Heusler Co2FeGe (Fm-3m) | DFT-HSE06 | magnetic moment 1.50 μB/atom; vs lab value: saturation moment per atom 1.43 μB (L2_1)
neptunium dihydride (Fm-3m), under biaxial strain of +0.8% in the (001) plane | TASK (remark: not the ground state) | magnetic moment 1.48 μB/atom
PbCuF4 (C2/m) | LAK | magnetic moment 0.17 μB/atom
CrGeAl2 (I4/mmm), pressure: 5 GPa | DFT-PBEsol | magnetic moment 0.00 μB/atom
Nb6GaCo (Pm-3) | DFT-PBEsol | magnetic moment 0.05 μB/atom
BaAl2V2O8 (P-3), same cell size and shape as BaAl2Zr2O8 | DFT-HSE06 | magnetic moment 0.15 μB/atom
iron antimonate (I41md), under biaxial strain of +1.2% in the (001) plane | DFT-PBEsol | magnetic moment 0.00 μB/atom
CoAu2CuSn2 (C2/m) | DFT-r2SCAN | magnetic moment 0.00 μB/atom
UCuSb (P63/mmc) | PBEsol+SOC | magnetic moment 0.71 μB/atom
O'3-sodium nickel oxide, biaxially strained by +1.5% in the (001) plane, cell otherwise fixed | r²SCAN+rVV10 | magnetic moment 0.25 μB/atom
Co6Pt2SiGe3 (P3m1) | DFT-r2SCAN | magnetic moment 0.41 μB/atom
InNiGaF6 (P312) | DFT-HSE06 | magnetic moment 0.22 μB/atom
MnBeSe2 (P-4m2), spins up-up-down | DFT (LDA) | magnetic moment 0.42 μB/atom
Cr3CP (Cmcm), spins ferromagnetic | DFT-r2SCAN (remark: doubtful: it relaxed to a cell whose proportions differ from the given one's by over 8%) | magnetic moment 1.01 μB/atom
FeIr6Cu (P4/mmm) | DFT (LDA) | magnetic moment 0.00 μB/atom
Fe3PdNi12 (P4/mmm), +4.5% shear strain between [001] and [110] | DFT-PBEsol | magnetic moment 1.01 μB/atom
MnCuZn6 (P4/mmm), under biaxial strain of +1% in the (001) plane | DFT-r2SCAN | magnetic moment 0.45 μB/atom
MgMnSe2 (P-4m2) | TPSSh | magnetic moment 1.25 μB/atom
copper molybdate (Cmcm), +2.4% strain along [100], no Poisson relaxation | optB88-vdW | magnetic moment 0.17 μB/atom
Ir12Co2Ni (I4/m), +0.8% biaxial strain in the (001) plane | DFT-PBEsol | magnetic moment 0.22 μB/atom
orthorhombic MnCoGe, +3.38% shear deformation between [100] and [001] | SOGGA | magnetic moment 1.20 μB/atom; vs lab value: unstrained MnCoGe (orthorhombic TiNiSi-type, Pnma): saturation moment per atom 1.287 μB (literature measurement)
Ba2FePtO6 (Fm-3m), under biaxial strain of +0.8% in the (110) plane | OFR2 | magnetic moment 0.59 μB/atom
antiperovskite Co3CuN | vdW-DF-C09 | magnetic moment 0.70 μB/atom
MnIrPt6 (I4/mmm), under biaxial strain of +2.4% in the (001) plane | DFT-PBEsol | magnetic moment 0.00 μB/atom